Within DFT (r2SCAN), Sc3Mg5Cu5Sn8 (#160) is found to have a formation energy of -0.24 eV per atom.

SrPt3Be2 (#191) was studied in DFT (r2SCAN), where its formation energy equals -0.89 eV per atom.

Within r²SCAN+rVV10, potassium azide (#58) is found to have a volume of 19.0 Å³ per atom. In the lab, KN3 (I4/mcm) shows a volume of 16.62 Å³/atom (diffraction).

Within hybrid DFT (HSE06), MgPH (#5) is found to have a theoretical least direct gap of 3.34 eV.